First-principles data

Calculations on In4GaNAs4 (space group I4mm) with SevenNet-l3i5 (machine-learned potential) (remark: without LO-TO splitting) yield a highest zone-center phonon frequency of 515 cm-1. With DFT-PBEsol, we obtain for WSiC2 (space group P3m1) ((0001) plane strained biaxially by -2.4%) a density of states at the Fermi level of 0.302 states/eV per atom, a mean Fermi velocity of 4.414 10⁵ m/s, an energy relative to the unstrained cell of 21.05 meV/atom and a mean in-plane stress, positive in tension of -12.50 GPa. With WC, we obtain for delafossite AgCrO2 (space group R-3m) a net magnetic moment of 0.75 μB/atom. With DFT-PBEsol, we obtain for KCu2Se2 (space group I4/mmm) a density of 5.191 g/cm³, a mean distance to the nearest neighbour of 2.625 Å, a lattice constant a of 3.878 Å, a lattice constant c of 13.79 Å and a mean distance from the Cu site to its 4 nearest neighbours of 2.436 Å. With DFT (LDA), we obtain for Mg2Cd (space group Fm-3m) (cell parameters taken from Mg2Sn) a density of states within about 0.2 eV of the Fermi level of 0.474 states/eV per atom and a mean Fermi velocity of 9.773 10⁵ m/s. Calculations on Sr2CaZr3O9 (space group P4/mmm) (at 4.5 gigapascals) with MACE-MPA-0 (machine-learned potential) yield a volume of 14.3 Å³/atom. Calculations on sinoite (disilicon dinitride oxide) with DFT-PBEsol yield a static dielectric constant of 6.2. As measured, it has a static permittivity of 6.17 (dielectric measurement at 1 MHz). With DFT-PBEsol, we obtain for NbFeCoSi (space group F-43m) (-3% uniaxial strain along [110]) a density of states within about 0.2 eV of the Fermi level of 0.331 states/eV per atom, a mean Fermi velocity of 2.471 10⁵ m/s, a spin polarisation near the Fermi level of 76.11 %, a largest spin moment on one atom of 1.082 μB, an energy relative to the unstrained cell of 7.969 meV/atom and a uniaxial stress, positive in tension of -6.721 GPa. Calculations on Al5PAs4 (space group R3m) with PBE0 yield a theoretical smallest direct gap of 3.576 eV. With DFT-PBE, we obtain for TiTa2NbRu4 (space group Cmmm) (at 4 gigapascals) a density of states within about 0.2 eV of the Fermi level of 0.902 states/eV per atom. Calculations on BAl3P2As2 (space group Pmm2) with GFN1-xTB (tight binding) yield a bulk modulus of 84 GPa. Calculations on Pd7Al2Ga2 (space group P-6m2) with MACE-MPA-0 (machine-learned potential) yield a volume of 15.9 Å³/atom. With AM05, we obtain for barium carbonate (space group R32) (remark: doubtful: it includes the strain energy of another functional's geometry) an energy relative to the Pnma structure of 50.06 meV/atom. With DFT-PBEsol, we obtain for lead scandium niobate (space group P4/mmm) a volume of 13.3 Å³/atom. Calculations on HfMoNi (space group Imma) ((001) plane strained biaxially by -0.5%) with SevenNet-0 (machine-learned potential) yield an energy relative to the unstrained cell of 0.345 meV/atom and a mean in-plane stress, positive in tension of -0.675 GPa. With PET-OMat-S (machine-learned potential), we obtain for Co2RuAl (space group Fm-3m) a volume of 12.5 Å³/atom. Calculations on Ruddlesden-Popper Sr2ZrO4 (space group I4/mmm) (+0.5% [110] uniaxial strain) with DFT-PBEsol yield a theoretical smallest direct gap of 3.255 eV. Calculations on Cd4SSeTe2 (space group Pm) with MACE-MPA-0 (machine-learned potential) yield a lowest optical phonon at the zone centre (negative if imaginary) of 34.69 cm⁻¹. Calculations on CuSn8Sb (space group C222) with DFT-PBE (remark: doubtful) yield a density of states within about 0.2 eV of the Fermi level of 0.572 states/eV per atom. Calculations on Nb3WMo3 (space group R3m) with PET-OMAD-S (machine-learned potential) yield a shear modulus (Hill average) of 32.57 GPa, a Young's modulus (Hill average) of 92.86 GPa, an elastic constant C11 of 292.9 GPa, an elastic constant C12 of 158.4 GPa, an elastic constant C13 of 152.0 GPa and an elastic constant C33 of 364.5 GPa. Calculations on alpha-iron with DFT-r2SCAN yield a net magnetic moment of 2.65 μB/atom. In experiments on it, the saturation moment per atom is 2.2 μB (bulk). Calculations on Ta3Mo3Si2C4 (space group P3m1) with DFT-PBE yield a density of states within about 0.4 eV of the Fermi level of 0.482 states/eV per atom. Calculations on open-framework silicon (Si24) (-1.2% [010] uniaxial strain) with DFT-PBE yield a theoretical band gap of 0.45 eV. In the lab, unstrained Si (Si24, Cmcm) shows a band gap of 1.35 eV (quasi-direct). With PET-OMat-S+D3(BJ) (machine-learned potential), we obtain for In4SeS3 (space group P3m1) a shear modulus (Hill average) of 15.44 GPa, a Young's modulus (Hill average) of 39.60 GPa, an elastic constant C11 of 70.65 GPa, an elastic constant C12 of 25.91 GPa, an elastic constant C13 of 14.10 GPa and an elastic constant C33 of 39.45 GPa.